First-principles data

AM05 predicts that Cs2ZnSn3Se8 in P212121 (remark: it relaxed far from the starting structure) has an atomic volume of 35.8 Å³ per atom. Experimentally, it has a volume of 32.44 Å³/atom (293 K, diffraction).